Computed values

| compound | space group | system | functional | remark | result | lab value |
|---|---|---|---|---|---|---|
| Ba2Cu2MnO2Se2 | I4/mmm | - | HSE06 | - | largest spin moment on one atom 4.320 μB | - |
| Cu2MnSiSe4 | I-42m | biaxial ε_∥ = -0.8%, (001) plane | r2SCAN | - | largest spin moment on one atom 4.409 μB; energy relative to the unstrained cell 0.715 meV/atom; mean in-plane stress, positive in tension -0.670 GPa | - |
| LiFeSn2O6 | R3 | - | HSE06 | not the ground state | largest spin moment on one atom 4.186 μB | - |
| FeGa2Te4 | P-42m | uniaxial [001] strain of -2.4% | HISS | not the ground state | largest spin moment on one atom 3.662 μB; energy relative to the unstrained cell 2.237 meV/atom; uniaxial stress, positive in tension -0.952 GPa | - |
| CsLiMnTe2 | I-4m2 | biaxial ε_∥ = +0.8%, (001) plane | HSE06 | not the ground state | largest spin moment on one atom 4.654 μB; energy relative to the unstrained cell 0.548 meV/atom; mean in-plane stress, positive in tension 0.326 GPa | - |
| K2FeGeTe4 | I-42m | uniaxial [001] strain of +0.5% | mTASK | - | largest spin moment on one atom 3.638 μB | - |
| SrFe2S4 | I4/m | at the lattice parameters of BaFe2S4 | r2SCAN | - | largest spin moment on one atom 3.269 μB | - |
| rhombohedral BiFeO3 | R3c | -0.5% uniaxial strain along [0001] | PBEsol+U | - | largest spin moment on one atom 4.268 μB | unstrained BiFeO3 (R3c): ordered moment 3.75 μB (for Fe) |
| CuSnF6 | P-1 | -3% uniaxial strain along [010] | HSE06 | - | largest spin moment on one atom 0.867 μB; energy relative to the unstrained cell 0.962 meV/atom; uniaxial stress, positive in tension -0.672 GPa | - |
| AlFeO3 | Amm2 | - | HSE06 | not the ground state | largest spin moment on one atom 4.007 μB | - |
| Cd2MnI5Cl | Cm | uniaxial [100] strain of +3% | r2SCAN+rVV10 | - | largest spin moment on one atom 4.536 μB; energy relative to the unstrained cell 3.556 meV/atom; uniaxial stress, positive in tension 1.101 GPa | - |
| orthorhombic copper germanate | Pmma | +1% (001) biaxial strain, out-of-plane dimension fixed | r2SCAN+D3(BJ) | not the ground state | largest spin moment on one atom 0.713 μB; energy relative to the unstrained cell 1.627 meV/atom; mean in-plane stress, positive in tension 2.178 GPa | - |
| RbCrSe2 | R3m | - | LDA | - | largest spin moment on one atom 2.830 μB | - |
| spinel nickel germanate | - | biaxial ε_∥ = -2%, (001) plane | r2SCAN | - | largest spin moment on one atom 1.670 μB; energy relative to the unstrained cell 8.472 meV/atom; mean in-plane stress, positive in tension -7.031 GPa | unstrained Ni2GeO4 (spinel, Fd-3m): ordered moment 2.2 μB (for Ni, neutron diffraction) |
| CuCl3 | C2/m | -3.6% uniaxial strain along [001] | r2SCAN+D4 | - | largest spin moment on one atom 0.779 μB; energy relative to the unstrained cell 2.084 meV/atom; uniaxial stress, positive in tension -0.914 GPa | - |
| CaMnCr4Se8 | F-43m | - | r2SCAN+rVV10 | - | largest spin moment on one atom 4.472 μB | - |
| Cs2MoOBr5 | I4mm | +1.5% biaxial strain in the (001) plane | PBEsol | - | largest spin moment on one atom 0.437 μB; energy relative to the unstrained cell 0.653 meV/atom; mean in-plane stress, positive in tension 0.203 GPa | - |
| VWSe2Te2 | P-6m2 | - | r2SCAN+rVV10 | - | largest spin moment on one atom 1.135 μB | - |
| ordered RbVBr2.5Cl0.5 | Amm2 | - | HSE03 | not the ground state | largest spin moment on one atom 2.640 μB; energy of mixing from RbVBr3 and RbVCl3 in the P63/mmc structure 1.655 meV/atom | - |
| NaPVO4 | I-4 | - | HSE06 | - | largest spin moment on one atom 2.637 μB | - |
| MgV2F6 | C2/m | - | r2SCAN | not the ground state | largest spin moment on one atom 2.423 μB | - |
| manganese titanate-I | - | - | PBEsol | - | largest spin moment on one atom 3.999 μB | ordered moment 4.55 μB (powder, for Mn, 4.2 K, neutron diffraction) |
| Fr2MoOI5 | I4mm | - | PBEsol+U+SOC | not the ground state | largest spin moment on one atom 1.049 μB; largest orbital moment on one atom, in size 0.119 μB | - |
| SrVF6 | R-3m | biaxial ε_∥ = -1%, (11-20) plane | LDA+U | - | largest spin moment on one atom 0.935 μB | - |